Simulation summary

We ran PBE0@PBE on ordered Mg0.5Zn0.5In2O4 (F-43m) and found that its calculated band-gap energy is 3.7 eV.
When Li3In2 (R-3m) is calculated with r²SCAN, the volumetric mass density is 4.418 g/cm³, the cell parameter a is 4.729 Å, the lattice constant c is 14.58 Å and the average nearest-neighbor distance at the 14-coordinate In site is 3.095 Å. When it is measured, a = 4.74, c = 14.7 Å (single crystal, single-crystal X-ray diffraction).